Computed values

GFN1-xTB (tight binding) run on CoAuNi2Si4 (space group Pm) (remark: doubtful: it relaxed to a cell whose proportions differ from the given one's by over 8%) finished: incompressibility = 108 GPa
DFT (PBEsol) run on SrIn2 (space group P6/mmm) (remark: doubtful: it relaxed to a cell whose proportions differ from the given one's by over 8%) finished: incompressibility = 34 GPa
SevenNet-0 (machine-learned potential) run on iron orthovanadate (FeVO4) (space group Cmmm) finished: incompressibility = 143 GPa; vs experiment: FeVO4 (P2/c): bulk modulus 174 GPa (high-pressure powder XRD)
DFT (PBE) run on NbZrBa2O6 (space group P4/mmm) finished: incompressibility = 158 GPa